First-principles data

At the DFT-PBEsol level, monoclinic Pb2YNbO6 (space group C2/m) shows a mean electron mass of 0.32 electron masses. According to DFT (LDA), tetragonal InScB2N4 (space group I-42m) has an energy of formation of -0.73 eV per atom. At the hybrid DFT (HSE06) level, monoclinic Cd4ZnSe3STe (space group C2) (Imm2 order with 40% unlike pairs) shows a calculated band gap of 1.35 eV. At the PET-OMat-S (machine-learned potential) level, hexagonal WC (space group P-6m2) (-1.5% uniaxial strain along [11-20]) shows a volume of 10.5 Å³ per atom. In the lab, unstrained WC (P-6m2) shows a volume of 10.32 Å³/atom (diffraction). At the optB88-vdW level, triclinic ordered MoSe1.5Te0.5 (space group P-1) (P-1 order with 46% unlike pairs) (remark: doubtful: it includes the strain energy of another functional's geometry) shows an energy relative to the Pm order of 29.47 meV/atom. At the DFT-PBEsol level, tetragonal Ta2RuCo (space group P4/mmm) (at 4 GPa) shows a change in volume of -1.525 %. At the N12 level, ZnInPS (space group R3m) shows a hole mass (harmonic mean over directions) of 0.263 m_e, a shear modulus (Hill average) of 33.81 GPa, a Young's modulus (Hill average) of 87.37 GPa, an elastic constant C11 of 121.8 GPa and an elastic constant C12 of 46.68 GPa. According to DFT-PBEsol, Cu2MgGeS2Te2 (space group C2) has a calculated band gap of 0.43 eV. At the MS-B86bl level, cubic Sr4SO3 (space group P-43m) shows a mean electron mass of 0.44 electron masses. According to DFT (r2SCAN), Mg3Cu2Zn2P4 (space group P-3m1) (-2.4% uniaxial strain along [11-20], other dimensions held) has a mean distance to the nearest neighbour of 2.421 Å, a shortest distance from Zn to its first shell of neighbours of 2.369 Å and a longest distance from Zn to its first shell of neighbours of 2.824 Å. At the AM05 level, tetragonal BaMg2LaCu (space group P4/mmm) shows a volume of 29.7 Å³ per atom. At the hybrid DFT (HSE06) level, tetragonal LaRh2Si2 (space group I4/mmm) shows a volume of 17.4 Å³ per atom. At the DFT-PBEsol level, triclinic CuNiCl3I (space group P1) (remark: not the ground state) shows a net moment of 0.49 μB per atom. According to DFT (r2SCAN), tetragonal ErCoC (space group P42/mmc) (-1.6% uniaxial strain along [100]) (remark: doubtful: the cells may be in different spin or electronic states, so their differences needn't come from the stated change) has a net moment of 1.31 μB per atom. At the DFT (r2SCAN) level, trigonal SrBiPO6 (space group P312) shows a density of 5.805 g/cm³, a mean distance to the nearest neighbour of 1.862 Å, a lattice constant a of 5.125 Å, a lattice constant c of 5.326 Å and a mean distance from the Sr site to its 6 nearest neighbours of 2.540 Å. According to WC, tetragonal ZrTi2Mo (space group P4/mmm) has a volume of 17.4 Å³ per atom.